* InGaAlP3 in Pmm2, orthorhombic: DFT-PBEsol (remark: without LO-TO splitting) highest zone-center phonon 437 cm⁻¹
* dhcp palladium in P6_3/mmc, hexagonal, uniaxial strain ε = -0.8% along [11-20]: DFT-r2SCAN lattice constant a 2.760 Å, lattice constant c 9.113 Å, density 11.84 g/cm³, mean distance to the nearest neighbour 2.732 Å, shortest distance from Pd to its first shell of neighbours 2.732 Å, longest distance from Pd to its first shell of neighbours 2.783 Å; vs observed: unstrained Pd (Fm-3m): density = 12 g/cm³ (at STP)
* YWB4 in P6/mmm, hexagonal: optB88-vdW (remark: doubtful: it includes the strain energy of another functional's geometry) formation energy -0.47 eV per atom
* Ge11C5 in P3m1, trigonal: SOGGA (remark: doubtful: it includes the strain energy of another functional's geometry) formation energy 1.05 eV per atom
* Fr4Ag3AuS4 in C2/m, monoclinic: DFT-r2SCAN formation energy -0.81 eV per atom
* CdScAsS in R3m: DFT (LDA) calculated smallest direct gap 1.481 eV
* LuRu2P2 in I4/mmm: MS-PBEl volume 15.1 Å³ per atom
* HgZn3Se2Te2 in R3m, rhombohedral, +2% strain along [1-100], no Poisson relaxation: DFT-HSE06 calculated band gap 0.43 eV
* Pd7Al in Fm-3m, cubic: vdW-DF3-opt1 volume 14.6 Å³ per atom
* Al4SbBi3 in P-43m: AM05 volume 31.9 Å³ per atom
* PdSb2 in Pnnm: DFT-HSE06 formation energy -0.44 eV per atom
* Ga4SeSTe4 in P1: WC hole mass (harmonic mean over directions) 0.352 m_e
* Ge2N2O in Cmc2_1, orthorhombic, biaxial ε_∥ = +0.8%, (001) plane: DFT-r2SCAN calculated smallest direct gap 3.395 eV
* AgTaNb2W4 in C2/m, monoclinic: DFT-r2SCAN mean distance from the Ag site to its 8 nearest neighbours 2.811 Å
* brownmillerite Sr2In2O5 in Ima2, +2.4% biaxial strain in the (100) plane, other dimensions held: DFT-PBEsol (remark: doubtful) mean electronic relative permittivity 4.399, long-wavelength refractive index (mean over directions) 2.097
* SrCaBr2 in R-3m, rhombohedral: DFT-r2SCAN density of states within about 0.2 eV of the Fermi level 0.569 states/eV per atom, mean Fermi velocity 3.142 10⁵ m/s
* Pb4S2SeTe in C2/m, monoclinic: PET-OMat-S (machine-learned potential) (remark: without LO-TO splitting) highest zone-center phonon 174 cm⁻¹
* NbW3RuC5 in P3m1, trigonal: DFT-r2SCAN phonon-limited resistivity at 300 K 41.6 μΩ cm
* LiVTe2 in P6_3/mmc, hexagonal, +2% equibiaxial strain in (0001), other strain components zero: BEEF-vdW energy relative to the unstrained cell 6.509 meV/atom, mean in-plane stress, positive in tension 2.341 GPa
* cesium nitrate (CsNO3) in R32, rhombohedral: DFT (LDA) volume 20.8 Å³ per atom; vs observed: CsNO3 (P31): volume = 17.70 Å³/atom (diffraction)
* Ba2Sr2SSe3 in Pmmm, orthorhombic: DFT-r2SCAN hole mass (harmonic mean over directions) 0.534 m_e, highest zone-centre vibration of the computed cell 213.5 cm⁻¹, energy of mixing from Ba4SSe3 and Sr4SSe3 in the Pmmm structure 26.53 meV/atom
* La2CuSbS5 in Ima2: DFT-HSE06 lowest optical phonon at the zone centre (negative if imaginary) -33.49 cm⁻¹
* CsK2Sb in Fm-3m, -2% biaxial strain in the (001) plane: DD-RSH-CAM calculated smallest direct gap 1.726 eV; vs observed: CsK2Sb (cubic, Fm-3m): band gap = 1.0 eV (p-type photocathode)
* Zr6C in P-31m, trigonal: AM05 (remark: doubtful: it includes the strain energy of another functional's geometry) formation energy -0.21 eV per atom
* MgHgS2 in P3m1, +2.25% uniaxial strain along [1-100]: DFT-r2SCAN volume 24.5 Å³ per atom
* Ga3Al3P5As in P3m1, trigonal: DFT-r2SCAN volume 20.8 Å³ per atom
* Ti2Nb2CN3 in Imm2: DFT (LDA) density of states within about 0.2 eV of the Fermi level 0.406 states/eV per atom
* H-phase Ti2AlN, uniaxial strain ε = -2% along [1-100]: rVV10 calculated band gap 0.00 eV; vs observed: unstrained Ti2AlN (MAX phase, P63/mmc): band gap = 0 eV (a metal, no gap)
* yttrium oxybromide (YOBr) in R-3m, rhombohedral: DSH calculated smallest direct gap 6.590 eV
* SiN2 in Pa-3, cubic, +2.4% equibiaxial strain in (001), other strain components zero: DFT-r2SCAN (remark: without LO-TO splitting) highest zone-center phonon 974 cm⁻¹
* D022 NbAl3 in I4/mmm, -0.5% uniaxial strain along [100]: DFT-r2SCAN (remark: without LO-TO splitting) highest zone-center phonon 368 cm⁻¹
* TiW2O8 in P-3m1: HISS calculated band gap 4.71 eV